DFT results

compound & space group & system & functional & cell volume per atom [Å³/atom] & expt. \\
\hline
Cd$_5$S$_4$Se & R3m, No. 160 & external pressure of 6 GPa & PBE & 24.4 & - \\
δ-ZrH$_2$ & - & - & LDA & 8.9 & ZrH2 (I4/mmm): volume 9.09 Å³/atom (diffraction) \\
Sr$_2$LaTaO$_6$ & P4/mmm, No. 123 & - & MACE-MPA-0 (machine-learned potential) & 16.5 & - \\
TiNbO4 & P-4m2 & - & MACE-MPA-0 (machine-learned potential) & 10.8 & - \\
RuCu$_2$Al$_3$ & Fmm2, No. 42 & - & PBEsol & 13.5 & - \\
MoNb$_6$N$_7$ & R-3m, No. 166 & - & LAK & 11.2 & - \\
HfZr3AlN3 & P-6m2 & - & r²SCAN & 14.1 & - \\
Ta$_2$GeC & Immm, No. 71 & - & PBE & 15.3 & - \\